First-principles data

scheelite-type calcium molybdenum oxide in I4_1/a, tetragonal, +3% (110) biaxial strain, out-of-plane dimension fixed by rSCAN -> calculated min. direct gap 3.781 eV [experimental value: unstrained CaMoO4 (I41/a): band gap = 3.87 eV (powder, optical band gap)]
Mg3TaN3 in Cmcm by SG4 (remark: doubtful: the gap is so narrow that the bands may be crossed or inverted) -> calculated min. direct gap 0.065 eV
SiGe in P3m1, at 1.5 GPa by GW (G0W0 from PBEsol) -> calculated min. direct gap 1.360 eV
Hg2ZnSSe2 in P3m1, trigonal by HISS -> calculated min. direct gap 0.735 eV
Cd3S2Se in Cmc21 by HSE06 -> calculated min. direct gap 1.951 eV
CdI2-type hafnium(IV) selenide by HSE06 -> calculated min. direct gap 2.249 eV [experimental value: smallest direct gap = 2.02 eV (1T, reflectivity)]
AuRhS2 in R-3m, rhombohedral by LDA -> calculated min. direct gap 1.079 eV
Pb2Bi2STe4 in R3m, rhombohedral by MN15 -> calculated min. direct gap 1.560 eV
AlAsO4 (aluminum orthoarsenate) in I-4, tetragonal by HSE06 -> calculated min. direct gap 6.521 eV
ZnSiN2 in R-3m, +1% uniaxial strain along [11-20], other dimensions held by HSE06 -> calculated min. direct gap 4.215 eV
LaHfNbO6 in P-31c, trigonal by DD-RSH-CAM -> calculated min. direct gap 6.747 eV
MgZnAl4O8 in R3m, rhombohedral by PBEsol+U -> calculated min. direct gap 4.230 eV
KMgZnBO3Br2 in R3, rhombohedral by vdW-DF-cx -> calculated min. direct gap 4.299 eV
BiSc3S2Te4 in R3m, rhombohedral by TASK -> calculated min. direct gap 1.641 eV
MgCdSTe in Pmm2, orthorhombic, -4.5% (001) biaxial strain, out-of-plane dimension fixed by PBEsol -> calculated min. direct gap 1.113 eV
Ga2Al2PN3 in Pmm2, orthorhombic by HSE06 -> calculated min. direct gap 0.605 eV
PbMg2SeTe2 in Cm, monoclinic by HISS -> calculated min. direct gap 2.639 eV
MgCdZn4Se6 in Pmm2, orthorhombic by AK13 -> calculated min. direct gap 2.673 eV
zinc-blende GaSb in F-43m, +2.4% shear strain between [001] and [110] by mBJ -> calculated min. direct gap 0.715 eV [experimental value: unstrained GaSb (sphalerite, F-43m): band gap = 0.7 eV]
Bi5SbWO12 in P1, triclinic, +3% (010) biaxial strain by AM05 -> calculated min. direct gap 2.450 eV
InAl3SbAs3 in P3m1, trigonal, +3% (10-10) biaxial strain by DD-RSH-CAM -> calculated min. direct gap 0.775 eV
Cs2KOCl in P4/mmm, tetragonal by AM05 -> calculated min. direct gap 0.688 eV
MgP2O6 (magnesium metaphosphate) in C2/m, monoclinic, in the MgAs2O6 lattice by HISS+SOC -> calculated min. direct gap 7.848 eV
Mg2HgSTe2 in Imm2, orthorhombic by HSE06 -> calculated min. direct gap 1.759 eV